Within PBE0@PBE, PbMgO2 (space group P4mm, no. 99) is found to have a computed Eg^dir of 3.662 eV.

SiSn (space group P63mc, no. 186) was studied in HSE06@PBE, where its computed Eg^dir equals 0.608 eV.

Within vdW-DF-C09, Zr2PbBaO6 (space group P4/mmm, no. 123) is found to have a computed Eg^dir of 3.389 eV.

alpha-quartz beryllium difluoride (space group P3121, no. 152) (+0.75% (0001) biaxial strain) was studied in HSE06@PBE, where its computed Eg^dir equals 10.81 eV.

Within DFT (PBEsol), KCaCO3F (space group P-6m2) (+2% biaxial strain in the (0001) plane) is found to have a computed Eg^dir of 4.305 eV.

Within DFT (PBE), Zn3CaSe4 (space group Amm2, no. 38) is found to have a computed Eg^dir of 1.279 eV.

zinc-blende SiGe was studied in HSEsol, where its computed Eg^dir equals 2.539 eV.

Within HSE06@PBE, Al2GaN3 (space group Immm, no. 71) is found to have a computed Eg^dir of 4.165 eV. When Al2GaN3 (alloy, P63mc) is measured, the band gap is 4.87 eV (film, optical transmittance and reflectance).

Within HSE06@PBE, elemental selenium (space group P3121, no. 152) is found to have a computed Eg^dir of 1.080 eV. As measured, Se (P3121) has a smallest direct gap of 1.95 eV (at an unstated temperature).

Within PBE0@PBE, γ-lithium beryllium silicate (-1.5% (001) biaxial strain) is found to have a computed Eg^dir of 8.484 eV.

ZnMg5S6 (space group R3, no. 146) was studied in HSE06@PBE, where its computed Eg^dir equals 4.125 eV.

Ge2ZrHfO6 (space group Amm2, no. 38) (keeping the Ge2ZrTiO6 lattice) was studied in SCAN, where its computed Eg^dir equals 3.313 eV.

Sn2BiLiO6 (space group R3, no. 146) was studied in HSE06@PBE, where its computed Eg^dir equals 4.221 eV.

Within GW (G₀W₀@PBE), indium(II) sulfide (space group Pnnm, no. 58) (+3.6% (100) biaxial strain) is found to have a computed Eg^dir of 2.088 eV. In experiments on unstrained InS (orthorhombic, Pnnm), the smallest direct gap is 2.58 eV (single crystal, 10 K, optical absorption).

gallium(III) nitride (8 GPa) was studied in DFT (PBEsol), where its computed Eg^dir equals 2.159 eV. Measurements on GaN (wurtzite, P63mc) at ambient pressure find a band gap of 3.51 eV (2 K).

Within DFT (PBEsol), LuAgSe2 (space group P212121) (-1.2% uniaxial strain along [100]) is found to have a computed Eg^dir of 0.976 eV.

Within r2SCAN meta-GGA, Ca3SnO (space group Pm-3m) (on the lattice of Sr3SnO) is found to have a computed Eg^dir of 0.390 eV.

Within HSE06 hybrid DFT, hafnium titanate (space group I-4m2, no. 119) (ε = +3% along [001], all other strain components zero) is found to have a computed Eg^dir of 3.959 eV.

cubic lanthanum cobalt oxide (space group Pm-3m, no. 221) (10 GPa) was studied in HSEsol, where its computed Eg^dir equals 2.453 eV. Experimentally, LaCoO3 (perovskite, R-3c) at ambient pressure has a band gap of 0.5 eV (low-spin state, t2g to eg gap).

C3Si (space group P3m1) (+3.6% shear strain between [0001] and [1-100]) was studied in GW (G₀W₀@PBE), where its computed Eg^dir equals 4.514 eV.

hafnium dioxide (space group Pbca, no. 61) was studied in HSE06 hybrid DFT, where its computed Eg^dir equals 5.991 eV. Experimentally, HfO2 (monoclinic, P21/c) has a smallest direct gap of 5.61 eV (powder, 300 K, diffuse reflectance).

MoWSe4 (space group P-6m2, no. 187) (+0.75% (0001) biaxial strain) was studied in B3PW91, where its computed Eg^dir equals 2.227 eV. As measured, unstrained MoWSe4 (alloy, P63/mmc) has a smallest direct gap of 1.6 eV (80 K, reflectance).

ZnHgTe2 (space group R3m, no. 160) (keeping the CdZnTe2 lattice) was studied in TASK, where its computed Eg^dir equals 1.102 eV.

bismuthinite (bismuth trisulfide) was studied in PBE+D3(BJ), where its computed Eg^dir equals 1.289 eV. In experiments on Bi2S3 (Pnma), the smallest direct gap is 1.7 eV (electrodeposited film).